First-principles data

ordered Hf₀.₅Zr₀.₅TiAs [I4mm] was studied in LDA, where its cell volume per atom equals 17 Å^3/atom.
Within TM, MoSi [Pm3̄m] is found to have a cell volume per atom of 14 Å^3/atom.
AcLuTe3 [Cmcm] was studied in PET-MAD-S 1.6 (machine-learned potential), where its cell volume per atom equals 35 Å^3/atom.
AlLi₂LuO₄ [I4̄2m] was studied in LDA, where its cell volume per atom equals 10 Å^3/atom.
In the lab, TaIr3 (Pm-3m) shows a volume of 14.67 Å³/atom (diffraction). Within GGA-PBEsol, L12 TaIr3 [Pm-3m] is found to have a cell volume per atom of 15 Å^3/atom.
In₄P₅Y [I4̄m2] was studied in r²SCAN, where its cell volume per atom equals 27 Å^3/atom.
Within HSE06+D3(BJ), F₅SSeSi [Cm] is found to have a cell volume per atom of 15 Å^3/atom.
In experiments on unstrained Ta (Im-3m), the volume is 18.01 Å³/atom (diffraction). Within r²SCAN, Ta [Im3̄m] (-1.5% biaxial strain in the (111) plane) is found to have a cell volume per atom of 18 Å^3/atom.
InSiSr₂ [Amm2] was studied in HSE, where its cell volume per atom equals 32 Å^3/atom.
Within BEEF-vdW, V4WRu [Cmmm] is found to have a cell volume per atom of 14 Å^3/atom.
In the lab, C5H3ClN2O2 (P1) at ambient pressure shows a volume of 11.50 Å³/atom (100 K, diffraction). Within SevenNet-0+D3(BJ) (machine-learned potential), C₅H₃ClN₂O₂ [P1] (at 4 GPa) is found to have a cell volume per atom of 9 Å^3/atom.
InNiRhSc [Imm2] was studied in HSE, where its cell volume per atom equals 16 Å^3/atom.